Q: What does DD-RSH-CAM with spin-orbit coupling give for SrAg2SnS4 (I222)?
A: The calculated bandgap is 1.5 eV.

Task: estimate the hybrid DFT (HSE06) result for olivine-type InLiGeO4.
Answer: calculated bandgap 4.3 eV

Task: estimate the hybrid DFT (HSE06) result for cubic TiCa6O8 (Fm-3m, no. 225).
Answer: calculated bandgap 5.2 eV

Q: What does DFT (r2SCAN) give for trigonal In2Mg3Se6 (P-3m1, no. 164)?
A: The calculated bandgap is 1.2 eV.

Task: estimate the r2SCAN0 result for triclinic GaMgF5 (P-1, no. 2).
Answer: calculated bandgap 9.5 eV

Q: What does r2SCAN0 give for Lu2CdO4 (Fd-3m)?
A: The calculated bandgap is 4.9 eV.

Q: What does r2SCAN+rVV10 give for BaAu2SiSe4 (C2221)?
A: The calculated bandgap is 1.1 eV.

Task: estimate the hybrid DFT (HSE06) result for trigonal HfLaSbO6 (P312, no. 149).
Answer: calculated bandgap 5.2 eV

Task: estimate the hybrid DFT (HSE06) result for orthorhombic ZrCu2Tl2Te4 (C222, no. 21).
Answer: calculated bandgap 1.1 eV

Task: estimate the hybrid DFT (HSE06) result for cubic TbNaCs2Cl6 (Fm-3m, no. 225) (remark: 4f levels left out).
Answer: calculated bandgap 6.5 eV
Measurements on TbNaCs2Cl6 (Fm-3m) find an optical gap of 5.08 eV (nanostructure, UV-vis absorption).

Task: estimate the DD-RSH-CAM with spin-orbit coupling result for tetragonal CdSiSb2 (I-42d, no. 122).
Answer: calculated bandgap 0.8 eV

Task: estimate the DFT (r2SCAN) result for AuIn3O6 (P-1).
Answer: calculated bandgap 1.7 eV